[r²SCAN] Rb2NaNbF6 (P21/c) (remark: the magnetic order is undecided): maximum local magnetic moment = 0.99 μ_B, magnetic polarization J = 0.14 T
[HSE06] CuPo (P63mc): calculated bandgap = 0.0 eV
[r²SCAN] orthorhombic SrMg2AlN3 (Pbca): volume per atom = 13 Å3/atom
[BEEF-vdW, on RPBE's structures] trigonal Zr12Au4C9Bi6 (0001) (P-31m): E_ads(F) from BEEF-vdW = 0.56 eV
[r²SCAN] orthorhombic Ni3Al2Si3 (100) (Pmmn), no spin: E_surf = 1.6 J m-2
[DD-r2SCANH] BeAl2Si34C36 (Cm): calculated bandgap = 2.9 eV
[r²SCAN] N-wollastonite (YSiO2N) (C2/c), (100) surface: E_surf = 1.5 J m-2
[r2SCAN+rVV10] monoclinic LiMg7Hg7MoSe8S8 (Pm): density = 5.28 g/cc, signed distance to the hull of all other phases (positive above) = 165 meV/atom, E_coh per atom = 3.07 eV per atom
[r2SCAN+rVV10] tetragonal Ti4SeS (P4mm): shear modulus of elasticity = 51 GPa, E = 123 GPa
[the study of adsorption in HSE06+D4 (starting from r2SCAN's structures)] NaInSi2O6 clinopyroxene (110), slab: large: E_ads of OH (HSE06+D4) = 1.87 eV
[r²SCAN] monoclinic SrLa2IrO6 (P2_1/c): net spin moment = 0.0 μ_B/atom
[r²SCAN] orthorhombic NiFe2AsTe2 (Cmcm): maximum local magnetic moment = 2.89 μ_B, magnetic polarization J = 0.00 T, magnitude of the spin polarisation P at the Fermi energy = 0.00 %, energy by which FM order is favored over the best competing order = -91 meV per magnetic atom
[r²SCAN] tetragonal Mg2FeCo5As2 (P4/mbm): net spin moment = 0.8 μ_B/atom
[PBEsol] cubic RbBa7Sc4Nb4O24 (P-43m): net spin moment = 0.0 μ_B/atom
[HSE06] monoclinic Li3TaSe4 (C2/c): calculated bandgap = 1.7 eV
[r2SCAN+rVV10] tetragonal Ti16N17 (530) (I4/m): E_surf = 1.8 J m-2
[r²SCAN] orthorhombic RbBaHf6N9 (Imm2): density = 8.54 g/cc, signed distance to the hull of all other phases (positive above) = 44 meV/atom, E_coh per atom = 6.62 eV per atom
[r2SCAN+rVV10] Ba5Bi2O2 (Pnma): formation energy per atom = -1.9 eV per atom
[r²SCAN] rhombohedral CrZr6Br12 (R-3): net spin moment = 0.0 μ_B/atom
[G0W0@r2SCAN, before the exciton] TlBaHfTaO6 (F-43m): calculated fundamental gap from G0W0 without electron–hole interaction = 3.54 eV
[r²SCAN] L12 FePd3: net spin moment = 1.1 μ_B/atom; vs measured: saturation moment per atom = 1.147 μB (experimental moment per unit cell)
[r²SCAN] orthorhombic KMgBi (101) (Pnma): E_vac − E_VBM = 2.9 eV
[r2SCAN+U] double perovskite LiBa2OsO6: net spin moment = 0.1 μ_B/atom
[r²SCAN] KYHfS4 (Pmma): density = 3.80 g/cc, E_coh per atom = 5.27 eV per atom